Ga8Te2Se5S, sheet / PBE+rVV10L / computed minimum direct band gap: 1.726 eV
Fe (Fm-3m), +4.5% biaxial strain in the (110) plane, other dimensions held / r2SCAN / net magnetization: 2.64 Bohr magnetons per atom; vs measured: unstrained Fe (bcc α): saturation moment per atom = 2.2 μB
molybdenum(IV) selenide, two-dimensional (2D) nanosheet / PBE0@PBE / ionization potential (IP): 5.83 eV
rhombohedral silver tantalate (R3̄c, no. 167), -1.5% [0001] uniaxial strain / PBEsol / avg. transverse strain εT: 0.552 %
tetragonal Pt₃Co₃Fe₂ (P4̄m2, no. 115) / LAK / net magnetization: 1.63 Bohr magnetons per atom
tetragonal germanium(IV) oxide, ε_biax = +0.8% in the (001) plane / r2SCAN (remark: without LO-TO splitting) / highest optical phonon frequency at Γ: 840 cm-1; vs measured: unstrained GeO2 (rutile-type, P42/mnm): highest zone-centre phonon = 873 cm⁻¹ (300 K, micro-Raman spectroscopy)
TaNbC2 (R-3m), +1.2% biaxial strain in the (0001) plane / PBEsol / cell parameter a: 3.181 Å / c-axis lattice parameter: 15.28 Å / ρ_calc: 11.09 g/cm^3 / average distance from each atom to its closest neighbor: 2.230 Å / smallest first-neighbour distance of niobium: 2.244 Å / maximum first-shell bond length around niobium: 2.244 Å
Ti2Si3C5 (R3m) / SCAN / harmonic mean of the directional hole effective masses: 0.723 m_e
cubic BiAgLi₂ (F4̄3m, no. 216) / PET-OMat-S (machine-learned potential) / V/N: 20.1 Å^3/atom; vs measured: volume = 19.10 Å³/atom (diffraction)
tetragonal TiHfSr₂O₆ (I4/m, no. 87) / PBE / ρ_calc: 6.329 g/cm^3 / average distance from each atom to its closest neighbor: 2.123 Å / cell parameter a: 5.670 Å / c-axis lattice parameter: 8.121 Å / shortest interatomic distance involving Ti: 1.982 Å
orthorhombic ZnHgPI (Pmm2, no. 25) / PBEsol / effective mass of electrons: 0.15 m_e
trigonal Ga₃P₂As (P3m1, no. 156) / LDA / V/N: 20.5 Å^3/atom